Computed values

| Crystal | Space group | Case | lab value | Theory | Remark | Result |
|---|---|---|---|---|---|---|
| Al<sub>3</sub>CoNi | P3m1, trigonal | - | - | rSCAN | - | formation enthalpy -0.53 eV/atom |
| SrIrCo | Imma, orthorhombic | - | - | DFT-PBEsol | - | longitudinal wave speed c<sub>L</sub> in a polycrystal 3.920 km s⁻¹; transverse elastic wave velocity in the polycrystal 1.808 km s⁻¹; Debye characteristic temperature from elastic data 233.9 K |
| NbTi<sub>2</sub>SiC<sub>4</sub> | P3m1, trigonal | - | - | MACE-MPA-0 (machine-learned potential) | - | average volume per atom 12.9 Å^3/atom |
| Cr2PdTe6 | P-31m | - | - | DFT-HSE06 | - | total magnetic moment per atom 0.57 μB/atom |
| ZnGa2SiO6 | P-6m2 | - | - | DFT-PBEsol | doubtful: it includes the strain energy of another functional's geometry | formation enthalpy -1.80 eV/atom |
| Ba<sub>2</sub>PbTe<sub>3</sub> | P-3m1, trigonal | +2% biaxial strain in the (0001) plane | - | TPSS | - | m<sub>h</sub>* (harmonic average over directions) 1.781 m₀ |
| PbMg<sub>2</sub>Cl<sub>6</sub> | P-31m, trigonal | - | - | DFT (LDA) | - | median optical excitation energy 8.422 eV |
| Pb<sub>7</sub>SnS<sub>8</sub> | Fm-3m, cubic | - | - | SOGGA | - | longitudinal wave speed c<sub>L</sub> in a polycrystal 3.723 km s⁻¹; transverse elastic wave velocity in the polycrystal 2.074 km s⁻¹; Debye characteristic temperature from elastic data 234.9 K |
| TiMnCo<sub>4</sub> | F-43m, cubic | +1.5% biaxial strain in the (001) plane | - | AM05 | - | total magnetic moment per atom 1.28 μB/atom |
| 1T-HfS2 | P-3m1 | - | band gap 2.01 eV (CdI2-type layered hexagonal, single crystal, 300 K, optical absorption) | TASK | - | theoretical band-gap energy 2.04 eV |
| C<sub>4</sub>H<sub>6</sub>N<sub>2</sub>Te<sub>2</sub>Ge | Pmmn, orthorhombic | - | - | rVV10 | doubtful: it relaxed to a cell whose proportions differ from the given one's by over 8% | average volume per atom 16.0 Å^3/atom |
| SrCu<sub>2</sub>O<sub>2</sub> | I4<sub>1</sub>/amd, tetragonal | +2% biaxial strain in the (100) plane | - | MACE-MPA-0 (machine-learned potential) | - | strain energy E<sub>s</sub> 5.358 meV per atom; average of the two in-plane principal stresses (tension taken as positive) 2.712 GPa |
| MgCd<sub>5</sub>ZnTe<sub>7</sub> | R3m, rhombohedral | +1% uniaxial strain along [11-20] | - | PET-OMAD-S (machine-learned potential) | - | average volume per atom 33.3 Å^3/atom |
| LiNbO3-type lithium tantalate | - | - | band gap 4.7 eV | QSGW | - | theoretical band-gap energy 6.55 eV |
| Ba<sub>2</sub>VO<sub>3</sub>H | Immm, orthorhombic | - | - | DFT-PBEsol | - | G<sub>H</sub> 52.79 GPa; Hill-averaged Young's modulus 135.3 GPa; Poisson's ratio (Hill) 0.282; longitudinal wave speed c<sub>L</sub> in a polycrystal 5.306 km s⁻¹; transverse elastic wave velocity in the polycrystal 2.924 km s⁻¹; Debye characteristic temperature from elastic data 398.8 K |
| Na<sub>2</sub>OsCl<sub>6</sub> | R-3, rhombohedral | - | - | r²SCAN+rVV10 | doubtful | unit-cell edge length c 16.42 Å |
| Cd<sub>2</sub>PbSe<sub>2</sub>Te | P3m1, trigonal | on the lattice of Cd2HgSe2Te | - | WC | - | m<sub>h</sub>* (harmonic average over directions) 0.460 m₀ |
| KAg<sub>2</sub>BiCl<sub>6</sub> | R-3, rhombohedral | - | - | WC | - | formation enthalpy -1.08 eV/atom |
| Ca<sub>2</sub>ScFe<sub>3</sub>O<sub>8</sub> | Cm, monoclinic | on the lattice of Ca2ScIn3O8 | - | DFT-HSE06 | - | largest local magnetic moment (spin contribution) 4.175 μB |
| Ba4SSe3 | R-3m | - | - | revPBE0 | - | theoretical smallest direct gap 3.888 eV |
| Ga<sub>5</sub>Al<sub>3</sub>P<sub>8</sub> | Amm2, orthorhombic | -2% uniaxial strain along [001] | - | SOGGA | - | average volume per atom 19.9 Å^3/atom |
| GePb<sub>5</sub>C<sub>5</sub>Sn | Pmm2, orthorhombic | - | - | DFT-r2SCAN | - | theoretical density 8.810 g cm⁻³; avg. NN distance r<sub>NN</sub> 2.324 Å; lattice constant a 3.785 Å; b 3.788 Å; unit-cell edge length c 16.93 Å; average distance from the Pb site to its first coordination shell 2.316 Å |
| gamma-nickel | - | +0.75% uniaxial strain along [111] | unstrained Ni (fcc, Fm-3m): saturation moment per atom 0.62 μB | BLYP | - | total magnetic moment per atom 0.59 μB/atom |
| WCoNi6 | P4/mmm | - | - | PET-OMat-S (machine-learned potential) | - | formation enthalpy 0.01 eV/atom |
| TiRhAuSn | F-43m, cubic | on the lattice of TiRhCuSn | - | DFT-HSE06 | - | density of states within about 0.2 eV of the Fermi energy 0.453 states/eV per atom; average Fermi velocity 4.385 10⁵ m/s |
| CH<sub>7</sub>Ga<sub>3</sub>O | P-1, triclinic | -3.6% biaxial strain in the (010) plane | - | HSE06+D3(BJ) | doubtful | m<sub>e</sub>* 1.02 m₀ |
| B<sub>3</sub>AlNAs<sub>3</sub> | P3m1, trigonal | - | - | DFT-HSE06 | - | lowest zone-center optical phonon frequency (negative if imaginary) -267.3 1/cm |
| Ir3CuN | Pm-3m | - | - | DFT-r2SCAN | - | density of states within about 0.2 eV of the Fermi energy 0.619 states/eV per atom; G<sub>H</sub> 83.18 GPa; Hill-averaged Young's modulus 227.1 GPa; stiffness matrix element C11 436.8 GPa; stiffness matrix element C12 201.8 GPa; stiffness matrix element C44 65.81 GPa |
| zinc silicate phase II | - | -3% uniaxial strain along [001] | - | DFT-PBEsol | - | mean transverse strain ε<sub>trans</sub> 1.192 % |
| Fe<sub>7</sub>Pt | P4/mmm, tetragonal | - | - | SevenNet-0 (machine-learned potential) | - | G<sub>H</sub> 38.50 GPa; Hill-averaged Young's modulus 108.8 GPa; stiffness matrix element C11 287.9 GPa; stiffness matrix element C12 142.7 GPa; stiffness matrix element C13 200.1 GPa; stiffness matrix element C33 229.5 GPa |
| Mg2NiLi | Fm-3m | - | - | r²SCAN-L | - | formation enthalpy -0.11 eV/atom |
| Hf3TiS8 | R-3m | - | - | DFT (LDA) | doubtful: it includes the strain energy of another functional's geometry | formation enthalpy -1.61 eV/atom |